The (11-20) surface of greenockite (CdS) (6.2 Å film) was studied in DFT-PBEsol, where its valence band maximum below the vacuum level equals 6.1 eV. In experiments on CdS (P63mc), the ionisation energy is 7.26 eV (photoemission).